Experiment gives unstrained SiC (cubic, F-43m) a smallest direct gap of 6.0 eV (300 K). According to optB86b-vdW, 10H-carborundum in P3m1 (+1% biaxial strain parallel to (10-10)) has a calculated Eg^dir of 3.118 eV.

At the PET-OMat-S (machine-learned potential) level, Ga3AlPSb3 in Cm shows a Debye temperature ΘD from the average sound velocity of 279.0 K.

According to DFT (PBEsol), Sc3Ru2Tl in P4/mmm (same cell size and shape as Sc3Ru2Al) has a D(E) averaged from about 0.2 eV below to about 0.2 eV above EF of 0.412 states/eV per atom.

As measured, InN (F-43m) has a highest zone-centre phonon of 457 cm⁻¹ (film, Raman scattering). At the DFT (r2SCAN) level, wurtzite indium mononitride in P6_3mc (shear strain of +4.5% between the [1-100] and [0001] directions) (remark: without LO-TO splitting) shows a maximum zone-center phonon frequency (no LO-TO splitting) of 573 cm^-1.

When Al0.75Ga0.25N (alloy, wurtzite, P63mc) is measured, the band gap is 5.25 eV (film, 300 K, deep-UV photoluminescence). According to hybrid DFT (HSE06), GaAl3N4 in C2/m (-0.5% biaxial strain parallel to (001)) has a calculated Eg^dir of 5.053 eV.

At the DFT (PBEsol) level, HfO2 in P42/nmc (+4.5% uniaxial strain along [001], other dimensions held) shows an E_strained − E_unstrained of 18.75 meV per atom and a uniaxial stress (tension positive) of 11.72 GPa.

According to rVV10, Sn3S4Te2 in P-3m1 has a bulk modulus B0 of 31 GPa.

According to SevenNet-0 (machine-learned potential), ScCo4Au in F-43m has a longitudinal wave velocity of the polycrystalline aggregate of 4.836 km s⁻¹, a transverse sound velocity vt of the polycrystalline aggregate of 2.129 km s⁻¹ and a Debye temperature ΘD from the average sound velocity of 300.4 K.

At the PET-OMat-S (machine-learned potential) level, BeZn4SSe4 in R3m shows a lowest zone-center optical phonon frequency (negative if imaginary) of 40.06 cm^-1.

According to DFT (r2SCAN), Mn2CoGe in F-43m (remark: doubtful: the run may have ended in a false, metastable or unconverged electronic or spin state) has a lowest zone-center optical phonon frequency (negative if imaginary) of 154.3 cm^-1.

At the HSEsol level, Na2MgSiSe4 in I-42m shows a calculated Eg^dir of 3.224 eV.

At the DFT (PBEsol) level, Ga3AlNAs3 in Amm2 shows a formation enthalpy of -0.18 eV per atom.

According to r²SCAN+rVV10, Al3Ni2 in Immm (+2% biaxial strain in the (100) plane) has a mean atomic volume of 13.2 Å^3/atom.

According to DFT (PBEsol), Cd3HgSe4 in P-43m has a mean κ_lat (T = 300 K) of 2.523 W m⁻¹ K⁻¹ and an average κL at 300 K (isotopically pure) of 2.547 W m⁻¹ K⁻¹.

According to PBEsol+U+SOC, EuC2 (europium dicarbide) in I4/mmm (+3% biaxial strain parallel to (001)) has a max. abs. orbital moment on a single atom of 0.026 μB.

According to HSE06+D3(BJ), AuGaTe2 in P1 (+0.5% biaxial strain parallel to (001)) has a calculated Eg^dir of 1.323 eV.

At the DFT-LDA level, Lu2InGaN4 in Amm2 shows a static relative permittivity of 11.5.

According to rVV10, Bi3SbSe2Te4 in R3m (-0.75% [1-100] uniaxial strain) (remark: without LO-TO splitting) has a maximum zone-center phonon frequency (no LO-TO splitting) of 160 cm^-1.

According to PET-OMat-S (machine-learned potential), cupric molybdate-III (-1.5% biaxial strain parallel to (010)) (remark: not the ground state) has an E_strained − E_unstrained of 2.701 meV per atom and a mean in-plane stress σ∥ (positive = tensile) of -2.526 GPa.

According to DFT (PBEsol), Ge5STe4 in C2/m has a mean atomic volume of 24.3 Å^3/atom.

At the DFT (PBEsol) level, Ba2Au4ZnGaIn2 in C222 (-1% biaxial strain parallel to (001)) shows a mean atomic volume of 23.8 Å^3/atom.

According to hybrid DFT (HSE06), Ca2SSe in P4/mmm has a calculated Eg of 3.20 eV.

According to DFT (r2SCAN), Tl3InP2Bi2 in C2 has a crystal density of 7.563 g/cm³, a ⟨dNN⟩ of 2.691 Å, a unit-cell edge length a of 14.23 Å, a b lattice parameter of 6.472 Å, a unit cell dimension c of 6.453 Å and a ∠(a, c) of the conventional cell of 116.8 deg.

Experiment gives Cu3AsS4 (Pmn21) a volume of 18.27 Å³/atom (diffraction). According to MACE-MPA-0 (machine-learned potential), Cu3AsS4 in Pmn2_1 has a mean atomic volume of 18.6 Å^3/atom.